| compound | symmetry | case | measured | method | remark | result |
|---|---|---|---|---|---|---|
| In2SiGeO7 | Cm, no. 8 | - | - | TPSS | doubtful: it includes the strain energy of another functional's geometry | mixing energy relative to In2Si2O7 and In2Ge2O7 in the C2/m structure 5.521 meV/atom |
| anatase (titanium(IV) oxide) | - | - | volume 11.36 Å³/atom (diffraction) | PBEsol | - | volume per atom 11.3 Å³ per atom |
| intermetallic LaAg2 | Fd-3m, no. 227 | - | - | TPSS | doubtful: it includes the strain energy of another functional's geometry | formation energy -0.15 eV/atom |
| 2H-aluminum monophosphide(10-10) surface | - | 16.7 Å thick layer | - | rSCAN | - | EA 3.88 eV |
| Li2SiGeO5 | Cc | - | - | rigid-ion Morse (force field) | - | bulk modulus K 66 GPa |
| beta-brass (ZnCu) | Pm-3m, no. 221 | Hf_Zn, 1 out of 16 | - | PBEsol | - | density of states within about 0.4 eV of the Fermi energy 0.334 states/eV per atom |
| BiSbSe2Te | R3m, no. 160 | - | a = 4.16, c = 29.41 Å (powder XRD of crushed crystals) | PBE+D3(BJ) | - | a-axis length 4.171 Å; length of lattice vector c 28.76 Å |
| β-platinous iodide | - | - | - | PBEsol | - | volume per atom 31.5 Å³ per atom |
| hafnium zirconium nitride HfZr2N3 | I4/mmm, no. 139 | - | - | PET-MAD-S 1.6 (machine-learned potential) | - | formation energy -1.96 eV/atom |
| tetragonal tungstia(100) surface | P4/ncc, no. 130 | 8.0 Å thick layer | WO3 (P21/c): electron affinity 6.4 eV | PBE | - | EA 6.70 eV |
| Ge2SiC | P-4m2 | neutral Si-on-C antisite, 32-atom cell | - | GFN1-xTB (tight binding) | - | density of states within about 0.4 eV of the Fermi energy 0.144 states/eV per atom |
| CoFe | - | (110) film, about 8 Å thick, with Al for the outermost Fe | - | PBE | - | WF 4.69 eV |
| ordered Ta0.5Nb0.5N | P-6m2, no. 187 | - | - | PET-OMat-S (machine-learned potential) | - | lowest ω_opt(Γ) (< 0 if imaginary) 169.0 1/cm |
| ordered MnGa0.5Al0.5(110) surface | Pmmm, no. 47 | 10.9 Å thick layer | - | PBE | - | surface formation energy 1.51 J/m2 |
| hafnium zirconium titanium oxide Hf2ZrTiO8 | I-4, no. 82 | neutral Ti_i, 24-atom cell, μi = μi(pure element) | - | PBE | doubtful: it includes the strain energy of another functional's geometry | formation enthalpy 2.02 eV |
| ordered PtS0.5Se1.5 | Pm, no. 6 | two-dimensional (2D) nanosheet, number of layers: 1 | - | r2SCAN+rVV10 | doubtful | ionization potential (IP) 6.26 eV |
| Ge6SeTe5 | Cm, no. 8 | neutral Ge_Te (site 3 of 5), 36-atom supercell | - | WC | - | calculated max. energy gap near EF 0.217 eV; calculated gap between the highest occupied and lowest unoccupied levels 0.000 eV |
| strontium diiodide(001) surface | Pnma, no. 62 | 4.3 Å thick layer | - | PBE0@PBE | - | calculated band gap 5.25 eV |
| ordered Si0.75Ge0.25O2 | P3m1, no. 156 | - | - | PBEsol+D3(BJ) | doubtful: it includes the strain energy of another functional's geometry | formation energy -2.28 eV/atom |
| cobalt nickel sulfide CoNi2S4 | I41/amd, no. 141 | neutral Ni_Co, 28-atom cell, μi = μi(pure element) | - | MACE-MPA-0 (machine-learned potential) | - | formation enthalpy 0.07 eV |
| GaNO4(100) surface | I-4, no. 82 | 6.8 Å thick layer | - | PBE | - | EA 4.30 eV |
| YScTaNbO8 | P2 | - | - | PBEsol | - | calculated band gap 3.66 eV |
| tantalum(IV) carbide | - | (110)-oriented film, approximately 8 Å thick | - | r2SCAN | - | a-axis length 3.403 Å; length of lattice vector b 4.812 Å; mean NN distance 2.035 Å; z_max − z_min of the atomic positions 6.897 Å |
| ordered PtS0.5Te0.5 | R3m, no. 160 | two-dimensional (2D) nanosheet, 3L | - | LDA | doubtful | WF 4.77 eV |